Calculated properties

CuBe<sub>2</sub>O<sub>2</sub>F [Cmc2<sub>1</sub>]; r2SCAN; cell volume per atom: 8.5 Å^3/atom
Ag<sub>2</sub>BeBr<sub>4</sub> [Fd-3m]; r²SCAN+rVV10; cell volume per atom: 23.9 Å^3/atom
Zn<sub>4</sub>Ga [P-3m1]; r2SCAN; cell volume per atom: 14.9 Å^3/atom
BaSm<sub>2</sub>PtO<sub>5</sub> [P4/mbm]; r2SCAN; cell volume per atom: 14.7 Å^3/atom [expt.: volume 14.64 Å³/atom (diffraction)]
Zr3Pd4 [R-3]; r2SCAN; cell volume per atom: 18.1 Å^3/atom
Ca<sub>3</sub>BN<sub>3</sub> [P6<sub>3</sub>/m]; r2SCAN; cell volume per atom: 14.1 Å^3/atom [expt.: Ca3BN3 (P4/mmm): volume 14.78 Å³/atom (diffraction)]
Pa8ThLa [P4/nmm]; r2SCAN; cell volume per atom: 26.7 Å^3/atom
BaPtGe [P213]; r2SCAN; cell volume per atom: 26.1 Å^3/atom [expt.: volume 25.59 Å³/atom (diffraction)]